SnIn2CuAu4 [#25] (at 8 GPa) was studied in r2SCAN meta-GGA, where its near-Fermi-level density of states (DOS, window half-width ≈ 0.2 eV) equals 0.321 states/eV per atom.
atokite (SnPd3) was studied in DFT (PBE) (remark: without LO-TO splitting), where its highest-frequency Γ mode without LO–TO splitting equals 186 1/cm.
Ga3PSb2 [#44] was studied in r2SCAN meta-GGA, where its lowest ω_opt(Γ) (< 0 if imaginary) equals 59.84 1/cm.
Within PET-MAD-S 1.6 (machine-learned potential), Ga3AsSb2 [Cc] (P1 order) is found to have a formation energy of -0.29 eV/atom.
Within DFT (PBEsol), FePd6Au [P4/mmm] (+1% biaxial strain in the (110) plane) is found to have a near-Fermi-level density of states (DOS, window half-width ≈ 0.2 eV) of 1.013 states/eV per atom, a DOS spin polarization near EF of -27.60 % and a largest local magnetic moment (spin contribution) of 3.368 μB.
Within HSE06 hybrid DFT, InSc5N6 [#12] is found to have a calculated electronic band gap of 1.53 eV.
V2Fe2CrSi3 [#72] was studied in DFT (PBE), where its net magnetic moment μ equals 0.46 μB/atom.
artroeite (H2PbAlO2F3) (+1.2% equibiaxial strain in (001)) was studied in HSE06@PBE, where its calculated direct gap Eg,dir equals 6.068 eV.
Within PET-OMat-S (machine-learned potential), Cd4SiS6 [#9] is found to have a cell volume per atom of 24.3 Å3/atom. Experiment gives it a volume of 22.78 Å³/atom (diffraction).
Within SevenNet-l3i5 (machine-learned potential), AuCs2O4 [#139] is found to have a Hill shear modulus of 17.09 GPa, a polycrystalline Young's modulus (Hill) of 44.59 GPa, an elastic modulus C11 of 91.23 GPa, an elastic modulus C12 of 32.24 GPa, an elastic modulus C13 of 21.27 GPa and an elastic modulus C33 of 41.10 GPa.
LaAgV2O6 [P4/mmm] was studied in DFT (PBE), where its cell volume per atom equals 11.4 Å3/atom.
zinc-blende ZnTe (at 2 GPa) was studied in DFT (PBE), where its unit-cell edge length a equals 6.095 Å, its calculated density equals 5.660 g cm⁻³, its average distance from each atom to its closest neighbor equals 2.639 Å, its minimum first-shell distance around Zn equals 2.639 Å, its longest center-to-vertex distance in the Zn coordination polyhedron equals 2.639 Å and its volumetric strain equals -4.072 %. As measured, ZnTe (F-43m) at ambient pressure has a = 6.1 Å (bulk) and a density of 5.636 g/cm³ (300 K).
HfGeO4 (hafnium germanate) [#65] was studied in DFT (PBE), where its formation energy equals -2.45 eV/atom.
Mn2SSe [#12] was studied in mBJ, where its net magnetic moment μ equals 0.00 μB/atom.
Within DFT-LDA, CrWTaC [#164] (P-3m1 atomic arrangement with 0% mixed pairs) is found to have a unit-cell edge length a of 2.975 Å, a unit-cell parameter c of 13.12 Å, a calculated density of 14.17 g cm⁻³ and an average distance from each atom to its closest neighbor of 2.252 Å.
Au2O3I [R-3m] was studied in DFT (PBEsol), where its calculated density equals 9.291 g cm⁻³, its average distance from each atom to its closest neighbor equals 2.201 Å, its unit-cell edge length a equals 6.719 Å, its unit-cell parameter c equals 15.60 Å and its mean I-site bond distance (CN = 6) equals 3.021 Å.
Al2InAs3 [#156] was studied in DFT (PBEsol), where its cell volume per atom equals 24.6 Å3/atom.
Within LDA (VWN), MnNi [#123] (same cell size and shape as IrMn) is found to have a calculated electronic band gap of 0.00 eV. Experiment gives unstrained MnNi (L1_0, P4/mmm) a band gap of 0 eV (a metal, no gap).
Within BLYP+D3(BJ), AlGaO3 [#8] (+1% equibiaxial strain in (100)) is found to have a harmonic average of the effective mass of holes over crystal directions of 3.485 mₑ.
Ni3PdTi4Si4 [#6] was studied in r2SCAN meta-GGA, where its calculated density equals 6.055 g cm⁻³, its average distance from each atom to its closest neighbor equals 2.403 Å, its unit-cell edge length a equals 6.187 Å, its b lattice parameter equals 3.669 Å, its unit-cell parameter c equals 7.084 Å and its β angle of the conventional unit cell equals 90.47 °.
BiScO2Te [#107] (-2% equibiaxial strain in (110)) was studied in r²SCAN0, where its calculated direct gap Eg,dir equals 3.385 eV.
Within DFT-LDA, Mg2PI [#156] is found to have a K0 of 29 GPa.
Within DFT (PBEsol), Mo3WO12 [#6] is found to have a calculated electronic band gap of 1.30 eV.
Zn5HgS6 [#156] was studied in vdW-DF-cx, where its harmonic average of the effective mass of holes over crystal directions equals 0.505 mₑ.
In2NSb [#156] was studied in SevenNet-l3i5 (machine-learned potential), where its formation energy equals 0.30 eV/atom.
HfSi2N4 [P21/m] (on the lattice of GeSi2N4) was studied in DFT (PBE), where its calculated electronic band gap equals 2.33 eV.
PbSn2Ca [#123] (same cell size and shape as LaSn2Pb) was studied in DFT (PBE) (remark: doubtful), where its near-Fermi-level density of states (DOS, window half-width ≈ 0.2 eV) equals 0.367 states/eV per atom and its mean carrier speed at the Fermi energy equals 5.503 10⁵ m/s.
Al2PSb [P3m1] (-3% uniaxial strain along [11-20], other dimensions held) was studied in CHGNet 0.3.0 (machine-learned potential), where its total energy per atom referenced to zero strain equals 5.833 meV per atom and its axial stress under uniaxial loading (tensile positive) equals -2.445 GPa.
WHfLi2O6 [#83] was studied in r2SCAN meta-GGA, where its cell volume per atom equals 11.5 Å3/atom.
HfWO5 [Pm] (-0.75% biaxial strain in the (100) plane) was studied in DFT (PBE), where its unit-cell edge length a equals 3.926 Å, its b lattice parameter equals 3.797 Å, its unit-cell parameter c equals 6.608 Å, its calculated density equals 7.549 g cm⁻³, its average distance from each atom to its closest neighbor equals 1.901 Å and its minimum first-shell distance around O equals 1.802 Å.
Within DFT (PBE), Rb3Cl2Br [#187] is found to have a me* of 0.42 mₑ.
GaB3N2As2 [Pmm2] (at 8 GPa) was studied in rev-vdW-DF2, where its cell volume per atom equals 12.2 Å3/atom.